PdCo [No. 12] by DFT-PBE => magnetic moment 1.10 μB/atom [experiment: PdCo (phase not stated): saturation moment per atom 1.16 μB]
CsAuO [Cmcm] by MACE-MPA-0 (machine-learned potential) (remark: doubtful: it relaxed to a cell whose proportions differ from the given one's by over 8%) => volume 33.5 Å³/atom [experiment: CsAuO (I4/mmm): volume 26.54 Å³/atom (diffraction)]
GdGa [No. 63], ε_biax = -0.5% in the (001) plane by PET-OMat-S (machine-learned potential) => volume 24.6 Å³/atom
YCd4SbO4 [P4/mmm], on the lattice of YCd4AsO4 by DFT-HSE06 => theoretical smallest direct gap 0.979 eV
AuCuSnBi [No. 156], ε_biax = +1% in the (11-20) plane by DFT-PBE => volume 23.2 Å³/atom
zinc-blende GaAs [No. 216], uniaxially strained by -2% along [001] by WC => volume 23.0 Å³/atom [experiment: unstrained GaAs (F-43m): volume 22.59 Å³/atom (diffraction)]
CaHf2W2S6 [No. 123] by DFT-PBEsol => density 7.612 g/cm³, mean distance to the nearest neighbour 2.500 Å, lattice constant a 4.789 Å, lattice constant c 9.104 Å, mean distance from the Ca site to its 12 nearest neighbours 3.270 Å
Ta2Al3 [No. 83], at the lattice parameters of Ta2Ga3 by DFT-PBEsol => theoretical band gap 0.00 eV
ZnNiSb2 [No. 164] by DFT-PBEsol => theoretical band gap 0.00 eV
Mg4Cd3O7 [No. 166] by DFT-PBE => formation energy -1.91 eV/atom
Tm9V4Ru [P63/mmc] by DFT-PBE => volume 24.0 Å³/atom
VMoSi [No. 189], at 3 GPa by PET-OMat-S (machine-learned potential) => volume 14.0 Å³/atom